How well do first-principles methods describe FeB-type YbAg?

### Volume
| source | value | notes |
|---|---|---|
| DFT-r2SCAN | 25.2 Å³/atom | calculated |
| expt. | 26.72 Å³/atom | diffraction |

### Density
| source | value | notes |
|---|---|---|
| DFT-r2SCAN | 9.26 g/cm³ | calculated |
| expt. | 8.75 g/cm³ | low-temperature form, FeB type, X-ray density, X-ray diffraction |